Task: estimate the DD-PBE0 result for Ba5TeSe4 in Immm.
Answer: computed smallest direct gap 3.082 eV

Q: What does GLLB-SC give for HfZr₂SiC₄ in P3m1, No. 156 (under biaxial strain of -0.75% in the (112̄0) plane)?
A: The computed smallest direct gap is 1.828 eV.

Task: estimate the r2SCAN meta-GGA result for Cd8S6SeTe in R3m (-2% uniaxial strain along [0001]).
Answer: computed smallest direct gap 0.210 eV

Task: estimate the HSE06 hybrid DFT result for GaAsS₄ in I4̄, No. 82 (under 4.5 GPa).
Answer: computed smallest direct gap 3.045 eV

Q: What does HSE06 hybrid DFT give for Ge₂SSe₃ in P1̄, No. 2 (with the lattice vectors of Hf₂SSe₃)?
A: The computed smallest direct gap is 0.671 eV.

In experiments on CdSe (α, P63mc), the band gap is 1.74 eV (298 K).
Q: What does HSE06 hybrid DFT give for cadmium selenide in R3m, No. 160?
A: The computed smallest direct gap is 1.500 eV.

Task: estimate the HSE06 hybrid DFT result for Zn₃HgW₂O₈ in P1, No. 1 (uniaxially strained by -2.4% along [001]).
Answer: computed smallest direct gap 1.961 eV

As measured, MgZnO2 (alloy, P63mc) has a band gap of 4.5 eV (film).
Q: What does mBJ give for MgZnO₂ in P4̄m2, No. 115 (uniaxially strained by -2% along [001])?
A: The computed smallest direct gap is 3.845 eV.